With PBE0, we obtain for the neutral F interstitial in NaLaHf2O6 (Imm2, No. 44) (30-atom cell) (remark: doubtful) a calculated widest gap near the Fermi level of 3.493 eV. With PBEsol+DMFT, we obtain for a (0001)-oriented surface of CoAl3 (P6_3/mmc, No. 194) (7.5 Å film) a largest lasting moment of a d shell in the paramagnet of 0.117 μB, a largest instantaneous moment of a d shell of 1.339 μB and a mass enhancement of the quasiparticles of 1.182. Calculations on Be2Zn3SSe4 (Imm2, No. 44) with PBEsol yield a hole mass (harmonic mean over directions) of 0.365 m_e. With PBEsol, we obtain for a Bi-for-Rh substitution in BaSr2RhO5 (Immm, No. 71) (1 in 4) a density of states within about 0.4 eV of the Fermi level of 0.408 states/eV per atom, a spin polarisation near the Fermi level of -17.24 %, a net spin moment of the cell of 1.756 μB and a largest spin moment on one atom of 0.369 μB. Calculations on a (110)-oriented surface of Zr2N (I4_1/amd, No. 141) (7.9 Å film) with PBEsol yield a surface energy of 2.49 J/m². With HSE06, we obtain for Hf substituting for Ca in Ca2Rh4NiB4 (Fmmm) (1 in 8) a substitution energy of 0.78 eV. With PET-OMat-S (machine-learned potential), we obtain for an Y-for-Sc substitution in ScNi2Ge2 (I4/mmm, No. 139) (1 in 5) a substitution energy of -0.52 eV. In the lab, undoped LaAlO3 (R-3c) shows a band gap of 5.6 eV (single crystal, optical measurement). Calculations on a Ni-for-Al substitution in rhombohedral lanthanum aluminum oxide (R-3c, No. 167) (12.5% Ni) with HSE06 yield a calculated widest gap near the Fermi level of 1.952 eV, a calculated gap between filled and empty levels of 1.599 eV, a net spin moment of the cell of 1 μB and a largest spin moment on one atom of 0.911 μB. With HSE06, we obtain for Ga substituting for Al (7-fold site) in SrY2Ag2Al7 (R-3m) (1 in 28) (remark: doubtful: it includes the strain energy of another functional's geometry) a substitution energy of -0.10 eV. With PBEsol, we obtain for N substituting for O (site 3 of 4) in Gd2Mo3O12 (P-421m) (1 in 24) a lattice constant a of 7.416 Å, a lattice constant c of 10.67 Å, a mean distance from the doped site to its nearest neighbour of 1.805 Å and a change in volume per atom of 0.434 %. With r²SCAN, we obtain for LaGe2NbO8 (I-4, No. 82) a lattice constant a of 4.930 Å and a lattice constant c of 11.21 Å. Calculations on a Sb-for-Sn substitution (site 1 of 2) in GdRu4Sn6 (I-42m, No. 121) (16.7% Sb) with MS-B86bl yield a spin polarisation near the Fermi level of -4.60 %, a net spin moment of the cell of 7 μB and a largest spin moment on one atom of 6.862 μB.